DFT results

tetragonal ordered Mg0.5Hg0.5SiAs2 (#82)
functional: HSE06 + SOC
undoped Seebeck coefficient (a, 900 K): -616 μV/K
undoped Seebeck coefficient (c, 900 K): -328 μV/K

Sc2Se3 (Fddd), holes
functional: HSE06 + SOC
Seebeck coefficient at 600 K (doping 1e+18 per cm³): 535 μV/K
Seebeck coefficient at 600 K (doping 1e+19 per cm³): 339 μV/K
Seebeck coefficient at 600 K (doping 1e+20 per cm³): 157 μV/K
Seebeck coefficient at 600 K (doping 1e+21 per cm³): 42 μV/K

ZrTa2N (P4/nmm)
functional: r²SCAN
rms displacement at 298 K (Zr, c): 0.061 Å
rms displacement at 298 K (Zr, perpendicular to c): 0.060 Å
rms displacement at 298 K (Ta, c): 0.060 Å
rms displacement at 298 K (Ta, perpendicular to c): 0.061 Å
rms displacement at 298 K (N, c): 0.064 Å
rms displacement at 298 K (N, perpendicular to c): 0.067 Å

hexagonal Laves phase MgIr2
functional: PBEsol + SOC
resistivity rise at 300 K: 0.35 % per K
resistivity at 77 K: 9.3 μΩ cm
resistivity of 8nm wire along best of three axes at 300 K: 54 μΩ cm
current weighted mean free path at 300 K: 3.2 nm
Drude lifetime at 300 K: 7.5 fs
electronic thermal conductivity by Wiedemann Franz at 300 K: 15 W/(m K)

tetragonal ThP2S6 (#84)
functional: r²SCAN+rVV10
rms displacement at 298 K (Th, c): 0.091 Å
rms displacement at 298 K (Th, perpendicular to c): 0.121 Å
rms displacement at 298 K (P, c): 0.101 Å
rms displacement at 298 K (P, perpendicular to c): 0.125 Å
rms displacement at 298 K (S, c): 0.129 Å
rms displacement at 298 K (S, perpendicular to c): 0.147 Å

orthorhombic BaMnO2Br (#63)
functional: r²SCAN+U
vibrational free energy (50 K): 47 meV/atom
vibrational free energy (100 K): 43 meV/atom
vibrational free energy (200 K): 25 meV/atom
vibrational free energy (298 K): -2 meV/atom
vibrational free energy (600 K): -124 meV/atom
vibrational free energy (1000 K): -343 meV/atom

rhombohedral Ba4Nb2TeO12 (#160), hole transport
functional: r²SCAN + SOC
remark: The holes are so heavy that they may hop rather than move in bands, which the calculation assumes
Seebeck coefficient at 600 K (doping 1e+18 per cm³): 830 μV/K
Seebeck coefficient at 600 K (doping 1e+19 per cm³): 632 μV/K
Seebeck coefficient at 600 K (doping 1e+20 per cm³): 433 μV/K
Seebeck coefficient at 600 K (doping 1e+21 per cm³): 231 μV/K

AgCrTe2 (R3m), at 300 K
functional: r²SCAN+rVV10
lattice thermal conductivity (a): 1.5 W/(m K)
lattice thermal conductivity (b): 1.5 W/(m K)
lattice thermal conductivity (c): 1.0 W/(m K)

β-MnO2 (#136), 600 K
functional: r²SCAN+U
lattice thermal conductivity: 26 W/(m K)
isotopically pure lattice thermal conductivity: 26 W/(m K)
lattice thermal conductivity in 100 nm grains: 18 W/(m K)
lattice thermal diffusivity: 6.4 mm²/s
isochoric heat capacity: 4.03 MJ/(m³ K)
heat capacity weighted anharmonic linewidth percent of frequency: 1.5

orthorhombic ErFeO3
functional: r²SCAN+U
remark: without LO-TO splitting
highest zone-center phonon frequency: 655 cm⁻¹
lab value: highest zone-centre phonon 643 cm⁻¹ (single crystal, 295 K, Raman)

NaEuGeO4 (Pnma), at 600 K
functional: r²SCAN
frequency below which heat is carried in 100 nm grains (50%): 58 cm-1
frequency below which heat is carried in 100 nm grains (90%): 154 cm-1

monoclinic MnSc2Se2S2 (#8)
functional: r²SCAN
remark: without LO-TO splitting
highest zone-center phonon frequency: 328 cm⁻¹

monoclinic MgMnGe2O6 (#15), 300 K
functional: r²SCAN+U
lattice thermal conductivity (a): 7.0 W/(m K)
lattice thermal conductivity (b): 6.8 W/(m K)
lattice thermal conductivity (c): 9.9 W/(m K)

rhombohedral RbBe2(BO3)F2 (#155)
functional: r²SCAN
mean phonon frequency (Rb): 79 cm-1
mean phonon frequency (Be): 704 cm-1
mean phonon frequency (B): 938 cm-1
mean phonon frequency (O): 571 cm-1
mean phonon frequency (F): 276 cm-1

monoclinic Sr3Ga2S6 (#15)
functional: r²SCAN
remark: without LO-TO splitting
highest zone-center phonon frequency: 387 cm⁻¹

scheelite-type LiScF4, 300 K
functional: r²SCAN
median free path (heat carriers): 11 nm
median speed (heat carriers): 3.2 km/s
median lifetime (heat carriers): 3.3 ps

orthorhombic MgTa2S4 (#44), conduction electrons
functional: r²SCAN + SOC
remark: The undoped crystal's own electrons and holes change the coefficient by 10 μV/K or more up to 10¹⁸ per cm³ at 300 K, up to 10¹⁹ at 600 K and up to 10²⁰ at 900 K, and the second set's often at heavier doping and lower temperature too. Those values hang on the gap, and on giving electrons and holes the same relaxation time. r2SCAN usually makes a gap too narrow. HSE06 gives these bands a gap of 0.48 eV
Seebeck coefficient at 900 K (doping 1e+18 per cm³): -61 μV/K
Seebeck coefficient at 900 K (doping 1e+19 per cm³): -116 μV/K
Seebeck coefficient at 900 K (doping 1e+20 per cm³): -263 μV/K
Seebeck coefficient at 900 K (doping 1e+21 per cm³): -125 μV/K

trigonal ZnGeTeO6 (#149)
functional: r²SCAN
rms displacement at 298 K (O, c): 0.075 Å
rms displacement at 298 K (O, perpendicular to c): 0.071 Å

γ-eucryptite (LiAlSiO4) (Pc)
functional: r²SCAN
strongest infrared line: 942 cm-1
strongest infrared line's intensity: 450 km/mol
total infrared intensity: 4533 km/mol
highest polar longitudinal frequency: 1146 cm-1

monoclinic BaAgAuF6 (#5)
functional: r²SCAN
strongest infrared line: 582 cm-1
strongest infrared line's intensity: 368 km/mol
total infrared intensity: 1640 km/mol
highest polar longitudinal frequency: 624 cm-1

double perovskite Ba2InNbO6
functional: r²SCAN
static dielectric constant: 29.0
lab value: Ba(In0.5Nb0.5)O3 (alloy): static permittivity 39 (ceramic, microwave frequency)

Mg4B6O13 (I-43m)
functional: r²SCAN
electronic permittivity: 2.71
ionic permittivity: 4.03
refractive index: 1.65
birefringence: 0.000
reflectance below the gap: 0.060
electronic polarisability: 18.2 Å³ per formula unit

beta-GaO(OH)
functional: r²SCAN
electron Frohlich coupling: 1.40
electron polaron binding: 120 meV
electron polaron mass: 0.40 m_e
mean longitudinal polar phonon: 84 meV

M-type YTaO4, hole transport
functional: r²SCAN + SOC
Seebeck coefficient at 600 K (doping 1e+18 per cm³): 735 μV/K
Seebeck coefficient at 600 K (doping 1e+19 per cm³): 537 μV/K
Seebeck coefficient at 600 K (doping 1e+20 per cm³): 342 μV/K
Seebeck coefficient at 600 K (doping 1e+21 per cm³): 163 μV/K

monoclinic AlNbO4, conduction electrons
functional: r²SCAN + SOC
Seebeck coefficient at 300 K (doping 1e+18 per cm³): -638 μV/K
Seebeck coefficient at 300 K (doping 1e+19 per cm³): -440 μV/K
Seebeck coefficient at 300 K (doping 1e+20 per cm³): -245 μV/K
Seebeck coefficient at 300 K (doping 1e+21 per cm³): -71 μV/K

Zn2GeTe4 (I-42m)
functional: r²SCAN+rVV10 and r²SCAN
largest shear thickness coupling k2: 0.1 %
largest clamped film e31f: 0.05 C/m²
largest harvesting figure: 0.03 GPa

Sr2ScGaO5 (Ima2), at 600 K
functional: r²SCAN
lattice thermal conductivity: 1.9 W/(m K)
isotopically pure lattice thermal conductivity: 1.9 W/(m K)
lattice thermal conductivity in 100 nm grains: 1.7 W/(m K)
lattice thermal diffusivity: 0.69 mm²/s
isochoric heat capacity: 2.75 MJ/(m³ K)
heat capacity weighted anharmonic linewidth percent of frequency: 7.2

orthorhombic BaCd2 (#74)
functional: r²SCAN
resistivity at 300 K (a): 62 μΩ cm
resistivity at 300 K (b): 95 μΩ cm
resistivity at 300 K (c): 80 μΩ cm

rhombohedral Li6TeO6 (#148)
functional: r²SCAN
strongest infrared line: 479 cm-1
strongest infrared line's intensity: 1751 km/mol
total infrared intensity: 7043 km/mol
highest polar longitudinal frequency: 768 cm-1

tetragonal Ag2CdI4 (#121), hole transport
functional: r²SCAN + SOC
Seebeck coefficient at 900 K (doping 1e+18 per cm³): 692 μV/K
Seebeck coefficient at 900 K (doping 1e+19 per cm³): 494 μV/K
Seebeck coefficient at 900 K (doping 1e+20 per cm³): 299 μV/K
Seebeck coefficient at 900 K (doping 1e+21 per cm³): 125 μV/K

GaAlSb2 (P-4m2)
functional: r²SCAN+rVV10
highest mode slope: 6.3 cm-1/GPa
highest mode Gruneisen parameter: 1.08
least Gruneisen parameter of modes from 50 cm-1: -1.9
bulk modulus: 57 GPa

triclinic MgMoO4·H2O (#2), conduction electrons
functional: r²SCAN + SOC
remark: The electrons are so heavy that they may hop rather than move in bands, which the calculation assumes
highest power factor over relaxation time (300 K): 7.1 ×10¹⁰ W/(m K² s)
highest power factor over relaxation time (600 K): 8.4 ×10¹⁰ W/(m K² s)
highest power factor over relaxation time (900 K): 8.4 ×10¹⁰ W/(m K² s)